Simulation summary

compound	symmetry	system	functional	remark	result	expt.
Cd5TeS4	P3m1, trigonal	element: S	r2SCAN, initial state alone	-	average S 2p3/2 binding energy in the initial-state approximation 161.43 eV; maximum S 2p3/2 BE difference between sites (initial-state estimate) 0.43 eV	-
cubic zinc monosulfide	-	(110) slab	r²SCAN	-	E_ad (intact H2, r2SCAN) -0.06 eV	-
LiSr2Pt4Si3	P-4m2, tetragonal	-	r²SCAN	-	calculated density 9.50 g/cc; energy above the convex hull of competing phases 19 meV/atom; cohesive energy 5.15 eV atom⁻¹; total DOS at the Fermi energy 0.51 per eV per atom	-
Ba2ZnTeO6	C2/m, monoclinic	-	r2SCAN+rVV10	-	calculated E_gap 2.85 eV	Ba2ZnTeO6 (12-layer polytype, R-3m): band gap = 3.52 eV (powder, UV-visible absorption)
Ti2SbTe2	R-3m, rhombohedral	-	r2SCAN+D4	-	net magnetic moment μ 0.00 μ_B/atom	-
A15 Mo3Sn	Pm-3n, cubic	(210) slab	PBEsol	-	WF 4.40 eV	-
lithium hexafluoroniobate	R-3, rhombohedral	-	r2SCAN+rVV10	-	m*_DOS,e 24.47 m_0; DOS effective mass m_d* for holes 34.76 m_0; smallest vertical gap to the next band up among states near the conduction band edge 0.00 eV; electron effective mass in the lightest direction 15.94 m_0; m*_e along the heaviest axis 22.33 m_0; energy of the lowest opposite-spin conduction state above the conduction band minimum 0.00 eV	-
Y4Si3	I-43d, cubic	interstitial Se atom (Se_i)	r²SCAN	with the framework broken	binding energy of an extra selenium atom to the host lattice 0.64 eV	-
CuGeAsS	R3m	(0001) surface	r²SCAN	on the Cu side of (0001), next to Cu	DFT-r2SCAN reaction barrier for CH4 dissociation from the adsorbed molecular precursor 2.23 eV; r2SCAN CH4(g) dissociative chemisorption barrier 2.156 eV; CH4 dissociated-state energy with the fragments next to each other (r2SCAN meta-GGA) 2.15 eV; E_TS(CH4 dissociation, r²SCAN) 2.16 eV	-
CaZn2As2	P-3m1, trigonal	-	HSE06	-	calculated smallest direct gap 1.29 eV; calculated electronic band gap E_g with SOC included 1.18 eV	-
rock-salt scandium(III) nitride	Fm-3m, cubic	-	r2SCANh	-	atomic volume 11.3 Å3/atom	volume = 11.46 Å³/atom (diffraction)
Rb2LiScCl6	Fm-3m, cubic	-	r2SCAN+rVV10	-	bulk modulus K 29 GPa	-
Ca2In2O5	Pnma, orthorhombic	element: O, temperature: 1200, vacancies: 2	PET-MAD corrected by r2SCAN, by classical dynamics	-	log₁₀ of the oxygen self-diffusion coefficient (or its upper limit) from molecular dynamics with a DFT-corrected interatomic potential at 1200 K with 2% of O sites vacant -7.09 cm²/s; log10 partial ionic conductivity of oxygen at 1200 K with 2% of O sites unoccupied (DFT-corrected force-field MD, value or upper bound) -1.55 S/cm; activation energy for O diffusion with 2% O vacancies from MD with a DFT-corrected potential 0.75 eV	-
CuAgAu2	P4/mmm, tetragonal	(001) slab	LDA	-	surface energy 1.32 J m⁻²	-
Ca7Zr4NbO16	Cm	-	r²SCAN	the magnetic order is undecided	net magnetic moment μ 0.00 μ_B/atom	-
Gd7Ni2Te2	Imm2, orthorhombic	(011) slab	r²SCAN	on the first side of (011), next to Gd and Ni	H2 dissociated-state energy with the fragments next to each other (r2SCAN meta-GGA) -1.35 eV	-
AgCr7N16	Amm2	-	r²SCAN	-	bulk modulus K 160 GPa	-
Ag2CdSnSeS3	Pc, monoclinic	-	HSE06	-	calculated E_gap 1.50 eV	-
TlIn3S5	C2/m	-	DD-r2SCANH with spin-orbit coupling	-	calculated E_gap 2.86 eV	-
Na32Mn7TaO32	P1, triclinic	-	r2SCAN+U	-	atomic volume 13.5 Å3/atom	-
gasparite-(La) (lanthanum orthoarsenate)	-	-	HSE06	-	atomic volume 13.9 Å3/atom	-
SrCa(CO3)2	Pmc21, orthorhombic	-	r²SCAN	-	atomic volume 12.3 Å3/atom	volume = 12.24 Å³/atom (diffraction)
GaAl53N54	R3	-	HSE06	-	calculated electronic band gap E_g with SOC included 5.54 eV	-
Y3S4	P63/m, hexagonal	-	r²SCAN	-	formation energy from the elements -2.28 eV atom⁻¹	-